## AuAlTeSe (P4/nmm, No. 129)
MACE-MPA-0 (machine-learned potential) results
remark: without LO-TO splitting
top optical phonon: 270 cm-1

## SnO2 (P6222)
rigid-ion Morse (force field) results
remark: without LO-TO splitting
top optical phonon: 902 cm-1
lab value: SnO2 (rutile, P42/mnm): highest zone-centre phonon = 782 cm⁻¹ (single crystal, B2g, Raman active)

## wurtzite MgO (P6₃mc, No. 186), applied [1-100]–[11-20] shear of +2.25%
PET-OMAD-S (machine-learned potential) results
remark: without LO-TO splitting
top optical phonon: 525 cm-1
lab value: unstrained MgO (rocksalt, Fm-3m): highest zone-centre phonon = 396 cm⁻¹ (single crystal, 300 K, infrared spectroscopic ellipsometry)

## alpha-NaAlO₂
SevenNet-0 (machine-learned potential) results
remark: without LO-TO splitting
top optical phonon: 658 cm-1